First-principles data

Experiment gives MgGeO3 (Pbca) an optical gap of 5.68 eV (polycrystal, 295 K, diffuse reflectance). We ran HSE06@PBE on ilmenite-type MgGeO3 (R-3) and found that its calculated bandgap energy is 6.07 eV.
We ran r²SCAN on a neutral Li interstitial in rutile VO2 (P42/mnm) (24-atom cell, V-rich) (remark: doubtful: it includes the strain energy of another functional's geometry) and found that its defect formation enthalpy ΔH_f is -1.95 eV.